{"formula": "Sn2Ag3Au3", "sg": "P-6m2, no. 187", "xc": "LAK", "remark": "doubtful: it includes the strain energy of another functional's geometry", "E_f [eV/atom]": 0.14}
{"formula": "V2MnCrO8", "sg": "C2/m, no. 12", "case": "-1% (001) biaxial strain", "xc": "DFT-PBE", "average volume per atom [Å³ per atom]": 11.9}
{"formula": "CoTbMg", "sg": "Pnma, no. 62", "xc": "DFT-PBE", "average volume per atom [Å³ per atom]": 19.8}
{"formula": "SbTaF8", "sg": "C2/m, no. 12", "xc": "PBE+D3(BJ)", "remark": "doubtful", "electron effective mass [mₑ]": 3.44}
{"formula": "HfSiO4", "sg": "I-4m2, no. 119", "case": "-1.5% (001) biaxial strain", "xc": "DFT (LDA)", "average volume per atom [Å³ per atom]": 10.8, "experiment": "unstrained HfSiO4 (I41/amd): volume = 10.73 Å³/atom (diffraction)"}
{"formula": "Mn5Nb5Si6", "sg": "P31m, no. 157", "xc": "DFT-r2SCAN", "magnetic moment [μB/atom]": 0.83}
{"formula": "Ga2AgTi", "sg": "P4/mmm, no. 123", "xc": "PET-OMat-S (machine-learned potential)", "lowest optical phonon frequency at Γ (imaginary shown as negative) [1/cm]": 106.2}
{"formula": "Ca2TiZrO6", "sg": "P4/mmm", "xc": "DFT-PBEsol", "E_f [eV/atom]": -3.17}